Simulation summary

compound; space group; case; observed; theory; remark; result
SbAs3Se6 (20-3) surface; P2_1/m; -; -; r2SCAN+rVV10; -; surface energy 0.24 J/m2
Pm5Si3; I4/mcm; elements: metals; -; DFT (r2SCAN); -; energy of the cheapest swap of two unlike atoms 2.75 eV
La2BC; P42/m; -; -; DFT (r2SCAN); -; energy of formation -0.35 eV/atom
Na5Mo2O8(OH)·H2O; P2_1/m; -; -; hybrid DFT (HSE06); -; energy of formation -1.79 eV/atom
YMgAlGeO6; Ibca; -; -; hybrid DFT (HSE06); -; "computed least direct gap 5.40 eV; computed band gap with spin-orbit coupling 5.40 eV"
Zn6As3Br2Cl; Pbam; Li-for-Zn substitution (LiZn); -; derived from HSE06, and from the study of a defect (r2SCAN+rVV10, against HSE06's band edges); -; distance of the dopant's acceptor level from the nearer band edge 1.09 eV
LiBaTeF; P4/nmm; -; -; r2SCAN+rVV10; -; energy above competing phases 52 meV/atom
SrLaPrCo2ThO8; P4mm; -; -; r2SCAN+U; 4f moments left out; "largest atomic moment 2.46 μB; magnetisation 0.00 T; lead of parallel spins over the best other order -116 meV per magnetic atom"
Al5Rh3O12; R3; start: r²SCAN; -; G₀W₀@r2SCAN; -; "least direct gap by G0W0 from r2SCAN 3.65 eV; excess of the least direct gap over the band gap by G0W0 from r2SCAN 0.06 eV"
SrSc3HfInCON; Cmcm; -; -; DFT (r2SCAN); the magnetic order is undecided; net moment 0.04 μB/atom
senarmontite (Sb2O3); -; -; volume 17.17 Å³/atom (diffraction); r2SCAN+rVV10; -; volume 17.1 Å³/atom
LaSiTe3; P2_1/c; -; -; hybrid DFT (HSE06); -; "computed least direct gap 2.23 eV; computed band gap with spin-orbit coupling 1.79 eV"
KBeAlTe3; C2/c; -; -; r2SCAN+rVV10; -; net moment 0.00 μB/atom
VMnFeSi; F-43m; -; -; DFT (r2SCAN); -; bulk modulus 279 GPa
calcite-type AlBO3; -; -; -; DFT (r2SCAN); -; "density 3.60 g/cm³; energy above competing phases 1 meV/atom; cohesive energy 6.62 eV/atom"
Lu3Sc2N4; R-3m; no spin; -; DFT (r2SCAN); -; volume 14.2 Å³/atom